First-principles data

At the N12 level, potassium thallium iodide (KTlI2) (space group R-3m) (under 6 GPa) shows a cell volume per atom of 34.3 Å^3/atom.
At the r2SCAN meta-GGA level, lithium hexafluoromolybdate(IV) (Li2MoF6) (space group P312) ((0001)-plane biaxial strain: -1%) shows a cell volume per atom of 10.9 Å^3/atom. When unstrained Li2MoF6 (P42/mnm) is measured, the volume is 11.21 Å³/atom (diffraction).
According to DFT (PBEsol), triiron aluminide (Fe3Al) (space group I4/mmm) (FM) has a cell volume per atom of 11.3 Å^3/atom.
At the DFT (PBEsol) level, Ca4Ni4Si3Ge (space group R3) (+4.5% biaxial strain in the (0001) plane) shows a cell volume per atom of 19.7 Å^3/atom.
According to MACE-MPA-0 (machine-learned potential), Hf3Pt intermetallic (space group Pm-3n) has a cell volume per atom of 19.7 Å^3/atom.
According to HSE06 hybrid DFT, KVN2 (space group Fd-3m) has a cell volume per atom of 17.1 Å^3/atom.
According to r2SCAN meta-GGA, In5As3S3 (space group Pmm2) has a cell volume per atom of 28.6 Å^3/atom.
At the DFT (PBEsol) level, RbUO3Cl (space group P21/m) (+1% strain applied along the [100] axis) shows a cell volume per atom of 20.9 Å^3/atom. Measurements on unstrained RbUO3Cl (P21/m) find a volume of 20.88 Å³/atom (296 K, diffraction).
According to PET-OMat-S (machine-learned potential), Cr8Al intermetallic (space group I4/mmm) has a cell volume per atom of 11.8 Å^3/atom.
At the MACE-MPA-0 (machine-learned potential) level, Ba3Lu2Se6 (space group I4/mmm) shows a cell volume per atom of 33.6 Å^3/atom.
At the DFT (PBEsol) level, CeNi intermetallic (space group Cmcm) (+0.5% strain applied along the [010] axis) shows a cell volume per atom of 19.1 Å^3/atom.
According to PET-OMat-S (machine-learned potential), magnesium niobium oxide (Mg5NbO6) (space group C2/m) has a cell volume per atom of 10.3 Å^3/atom.